Simulation summary

Crystal, Symmetry, Case, observed, Theory, Volume per atom [A^3/atom]
LuBiO3 (lutetium bismuth oxide), P21/m, -, -, r2SCANh, 14.0
BaZn(CO3)2, R-3c, -, -, DFT-r2SCAN, 12.4
LiAsSe2, Pca21, -, "LiAsSe2 (Cc): volume = 21.74 Å³/atom (100 K, diffraction)", DFT-r2SCAN, 23.4
intermetallic BaIrIn4, Pmma, -, "volume = 25.03 Å³/atom (273 K, diffraction)", DFT-r2SCAN, 25.6
Gd3GaO6, Cmc21, -, volume = 13.89 Å³/atom (diffraction), DFT-HSE06, 13.9
Ag4O3 (silver oxide), C2/m, -, -, DFT-r2SCAN, 16.1
NaPrTe2, Fd-3m, -, volume = 33.19 Å³/atom (diffraction), DFT-r2SCAN, 34.1
Bi2FeCrO6, Pc, -, -, r2SCAN+U, 12.2
ScW3Re2B4 (scandium tungsten rhenium boride), P42/mmc, -, -, DFT-r2SCAN, 11.5
PbHg2F4 (lead mercury fluoride), P4/nmm, -, -, DFT-r2SCAN, 17.5
HoErN2 (holmium erbium nitride), R-3m, -, -, r2SCAN+rVV10, 14.1
Co2TaSn, Fm-3m, -, -, DFT-r2SCAN, 14.5
LiMn3FeF10 (lithium manganese iron fluoride), C2, -, -, DFT-PBE, 12.5
VO(OH)2, C2/c, -, -, r2SCAN+rVV10, 8.3
Hf3Ti2Ga3, P63/mcm, -, -, DFT-r2SCAN, 18.1
NiTa2O6, Immm, no spin, NiTa2O6 (P42/mnm): volume = 11.33 Å³/atom (diffraction), DFT-PBE, 11.9
LuB2C2, P4/mbm, -, volume = 9.76 Å³/atom (diffraction), DFT-r2SCAN, 9.7
Y3Pd3Tl2Bi, Amm2, -, -, DFT-r2SCAN, 22.5
CsAgTe, Cmcm, -, -, HSEsol, 41.3
α-CuAlCl4, -, -, "CuAlCl4 (Pna21): volume = 25.06 Å³/atom (293 K, diffraction)", r2SCAN+rVV10, 23.4
KAs (potassium arsenide), P212121, -, "volume = 31.13 Å³/atom (293 K, diffraction)", DFT-PBE, 32.7
TmMg3, P63/mmc, -, -, DFT-r2SCAN, 24.5
Mg7Ni2O10 (magnesium nickel oxide), P4/mmm, -, -, DFT-r2SCAN, 9.4
NiAs-type CrSb, -, -, volume = 19.88 Å³/atom (diffraction), r2SCANh, 21.1